First-principles data

With LDA, we obtain for CdZn2S3 (P3m1) (+2.4% biaxial strain in the (0001) plane, other dimensions held) an energy relative to the unstrained cell of 12.01 meV/atom and a mean in-plane stress, positive in tension of 3.846 GPa.

With HSE06, we obtain for 1T-SnSSe a computed band gap of 1.5 eV. When SnSSe (alloy, P-3m1) is measured, the band gap is 1.59 eV (nanostructure, diffuse reflectance).

With TPSS, we obtain for HfZrSi2O8 (I-4m2) a computed smallest direct gap of 5.171 eV.

Calculations on BaSnHf2O6 (P4/mmm) with r²SCAN yield a computed band gap of 3.5 eV.

With LAK, we obtain for Ni3In2Sb2 (C2/m) a density of states within about 0.2 eV of the Fermi level of 0.384 states/eV per atom.

With PBE, we obtain for alpha-PbO2-type MgH2 a computed smallest direct gap of 3.806 eV.

Calculations on HfSSe (P3m1) (+3% biaxial strain in the (0001) plane) with PBE+D3(BJ) yield an energy relative to the unstrained cell of 17.33 meV/atom and a mean in-plane stress, positive in tension of 4.140 GPa.

Calculations on Ti3NbSi4 (Pmmm) with PET-OMAD-S (machine-learned potential) yield a bulk modulus of 139 GPa.